Calculated properties

LDA predicts that dimorphite (As4S3) (Pnma) has a C$_{33}$ of 22.3 GPa, a C$_{44}$ of 10.7 GPa and a C$_{66}$ of 9.7 GPa.
PBE+D3 predicts that mcconnellite (cuprous chromite) has a C$_{33}$ of 477 GPa, a C$_{44}$ of 31.2 GPa and a C$_{66}$ of 59.0 GPa. As measured, it has a C33 of 470 GPa (experimental value quoted from Aktas et al.).
r2SCAN0 predicts that chalcopyrite zinc silicon phosphide (No. 122) has a C$_{33}$ of 153 GPa, a C$_{44}$ of 79.6 GPa and a C$_{66}$ of 76.6 GPa.
PBEsol gives Nb$_{2}$AlC MAX phase (No. 194) a C$_{33}$ of 306 GPa, a C$_{44}$ of 147 GPa and a C$_{66}$ of 117 GPa.
PBE+U gives TbVO4 (I41/amd) a C$_{33}$ of 296 GPa, a C$_{44}$ of 44.5 GPa and a C$_{66}$ of 17.4 GPa. Experimentally, it has a C66 of 13.1 GPa.
BEEF-vdW gives zinc blende copper(I) iodide a C$_{33}$ of 42.6 GPa, a C$_{44}$ of 19.2 GPa and a C$_{66}$ of 19.2 GPa. In experiments on it, the C44 is 18.2 GPa (sphalerite).
r2SCAN+D4 gives orthorhombic lead hafnate (No. 55) a C$_{33}$ of 266 GPa, a C$_{44}$ of 78.8 GPa and a C$_{66}$ of 87.5 GPa.
revPBE+D3 predicts that calcium titanium silicate (No. 15) has a C$_{33}$ of 239 GPa, a C$_{44}$ of 47.3 GPa and a C$_{66}$ of 63.2 GPa.
PBE+D3 predicts that awaruite (FeNi$_{3}$) has a C$_{33}$ of 302 GPa, a C$_{44}$ of 147 GPa and a C$_{66}$ of 147 GPa. As measured, it has a C44 of 124 GPa (298 K).
vdW-DF-cx gives Bi2Ge3O9 (P63/m) a C$_{33}$ of 80.0 GPa, a C$_{44}$ of 25.5 GPa and a C$_{66}$ of 43.4 GPa.
r2SCAN+D4 gives Ti$_{2}$InC MAX phase a C$_{33}$ of 272 GPa, a C$_{44}$ of 95.6 GPa and a C$_{66}$ of 119 GPa.
revPBE+D3 predicts that Bi$_{12}$TiO$_{20}$ (No. 197) has a C$_{33}$ of 126 GPa, a C$_{44}$ of 26.3 GPa and a C$_{66}$ of 26.3 GPa. When Bi12TiO20 (I23) is measured, the C44 is 25 GPa (295 K, piezoelectric resonance).